Computed values

DFT (LDA) gives tetragonal CaMnSO₂ [P4/mmm, No. 123] (at 6 GPa) a lattice constant a of 3.669 Å, a lattice constant c of 4.538 Å, a density of 4.323 g/cm³, a mean distance to the nearest neighbour of 2.074 Å, a shortest distance from Mn to its first shell of neighbours of 1.835 Å and a longest distance from Mn to its first shell of neighbours of 1.835 Å. PET-OMAD-S (machine-learned potential) gives monoclinic W₃Nb [P2/m, No. 10] a lowest optical phonon at the zone centre (negative if imaginary) of 138.4 cm⁻¹. DFT-PBE gives rhombohedral Mg₂LaTaO₆ [R3̄, No. 148] a formation energy of -2.92 eV per atom. DFT (LDA) predicts that diamond cubic Si [Fd3̄m, No. 227] has a Poisson's ratio (Hill average) of 0.224, a Vickers hardness (empirical estimate) of 9.901 GPa, a longitudinal speed of sound in a polycrystal of 8.791 km/s, a transverse speed of sound in a polycrystal of 5.245 km/s and an elastic Debye temperature of 641.4 K. In experiments on Si (Fd-3m), the Poisson's ratio is 0.28 (cubic), the Knoop hardness is 1100 kgf/mm² (298 K), the longitudinal speed of sound is 8.95 km/s (298 K, isotropic average from elastic moduli), the transverse speed of sound is 5.34 km/s and the Debye temperature is 658 K (diamond). DFT-PBEsol predicts that tetragonal MnCo₇ [P4/mmm, No. 123] (+2.4% biaxial strain in the (001) plane) has a density of states within about 0.2 eV of the Fermi level of 1.500 states/eV per atom, a spin polarisation near the Fermi level of -23.38 %, a largest spin moment on one atom of 1.726 μB and a mean in-plane stress, positive in tension of 6.154 GPa. DFT-r2SCAN predicts that ZrTi3Ge4Si4 [C2] (+0.5% uniaxial strain along [001]) has a density of states within about 0.4 eV of the Fermi level of 0.344 states/eV per atom, an energy relative to the unstrained cell of 0.356 meV/atom and a uniaxial stress, positive in tension of 1.555 GPa. PBE+U predicts that monoclinic Ba₂Mn₃F₁₀ [C2/m, No. 12] has a magnetic moment of 0.00 μB per atom. PBE+D3(BJ) predicts that InGaSeTe [P-3m1] (+2% biaxial strain in the (0001) plane) has a volume of 30.4 Å³ per atom. r2SCAN+rVV10 gives MoSSe [P-3m1] a bulk modulus of 51 GPa. SCAN predicts that trigonal Li₂MnO₂ [P3̄m1, No. 164] (+0.5% uniaxial strain along [0001]) has a magnetic moment of 1.00 μB per atom. DFT-PBE gives a sheet of CdHgBr₄ (+3.2% uniaxial strain in its plane, at right angles to a shortest lattice vector, other dimensions held) an electron effective mass of 0.48 electron masses. DFT-PBEsol gives monoclinic Sn₄S₂SeTe [C2/m, No. 12] (-0.5% biaxial strain in the (100) plane) an energy relative to the unstrained cell of 0.375 meV/atom and a mean in-plane stress, positive in tension of -0.365 GPa. MACE-MPA-0 (machine-learned potential) predicts that orthorhombic MgZnO₂ [Imma, No. 74] has an energy relative to the R-3m order of -3.965 meV/atom. rev-vdW-DF2 predicts that tetragonal SnGeS₂ [P4/mmm, No. 123] has a theoretical band gap of 0.00 eV. GFN1-xTB (tight binding) gives CoNi3Si8 [Pmmm] (+2% biaxial strain in the (001) plane) a volume of 14.8 Å³ per atom. Stillinger-Weber (force field) gives Cd2ZnSTe2 [Imm2] (+2% biaxial strain in the (001) plane) an energy relative to the unstrained cell of 4.750 meV/atom and a mean in-plane stress, positive in tension of 1.338 GPa. LDA+SOC predicts that trigonal ScGe₂SbSe₅ [P3m1, No. 156] has an electron effective mass of 0.19 electron masses. DFT-PBE predicts that vacancy-ordered double perovskite Cs₂SnBr₆ has a shear modulus (Hill average) of 4.52 GPa, a Young's modulus (Hill average) of 11.48 GPa, an elastic constant C11 of 12.80 GPa, an elastic constant C12 of 6.09 GPa and an elastic constant C44 of 5.51 GPa. DFT-PBE gives orthorhombic HfZr₃O₈ [Pmm2, No. 25] (+1.6% biaxial strain in the (100) plane, other dimensions held) a lowest optical phonon at the zone centre (negative if imaginary) of -51.92 cm⁻¹. DFT-PBEsol gives rhombohedral Bi₂RuFeO₆ [R3, No. 146] (+3% biaxial strain in the (0001) plane, other dimensions held) (remark: doubtful) a spin polarisation near the Fermi level of 22.36 % and an energy relative to the unstrained cell of 24.38 meV/atom. DFT-PBEsol gives V2Ag4GaSi [R-3m] (on the lattice of Mn2Ag4GaSi) a magnetic moment of 0.59 μB per atom. r2SCAN+D3(BJ) predicts that monoclinic Pt₂S₂SeTe [C2/m, No. 12] (+1% uniaxial strain along [010]) has a theoretical band gap of 0.00 eV. DFT-PBEsol gives trigonal ZnGeN₂ [P3m1, No. 156] a volume of 11.5 Å³ per atom. In experiments on ZnGeN2 (Pna21), the volume is 11.40 Å³/atom (diffraction). DFT-PBEsol predicts that monoclinic Nb₄AsP₃ [Cc, No. 9] (Cc order with 50% unlike pairs) has a formation energy of -1.01 eV per atom. DFT-PBE gives Tl-2201 (Tl₂Ba₂CuO₆) [I4/mmm, No. 139] (+1.5% biaxial strain in the (100) plane) a volume of 16.9 Å³ per atom. In experiments on unstrained Tl2Ba2CuO6 (Cmce), the volume is 15.87 Å³/atom (diffraction). DFT-PBE predicts that MoAl2 [P4/mmm] (-1.5% biaxial strain in the (001) plane) has a volume of 18.7 Å³ per atom. DFT-r2SCAN predicts that rutile TiO₂ (+4.5% shear strain between [001] and [100]) has a hole mass (harmonic mean over directions) of 2.745 m_e, an energy relative to the unstrained cell of 8.491 meV/atom and a shear stress of 5.773 GPa. In experiments on unstrained TiO2 (anatase, I41/amd), the hole mass is 0.8 m_e (298 K). DFT-PBE predicts that triclinic Hf₃FeNi₆ [P1̄, No. 2] has a volume of 13.5 Å³ per atom. PBE+D3(BJ) gives monoclinic VPtS₄ [P2/m, No. 10] (at 1 GPa) a lattice constant a of 5.047 Å, a lattice constant b of 3.394 Å, a lattice constant c of 5.962 Å, a density of 6.086 g/cm³, a mean distance to the nearest neighbour of 2.367 Å and a shortest distance from Pt to its first shell of neighbours of 2.378 Å. rev-vdW-DF2 predicts that trigonal WMoSe₂Te₂ [P3m1, No. 156] has a volume of 22.8 Å³ per atom. WC predicts that tetragonal Cd₂SSe [P4/mmm, No. 123] (+2% biaxial strain in the (001) plane, other dimensions held) has a theoretical band gap of 0.00 eV. PET-MAD-S 1.6 (machine-learned potential) predicts that rhombohedral Hf₃Si₃N₈ [R3, No. 146] has a bulk modulus of 154 GPa.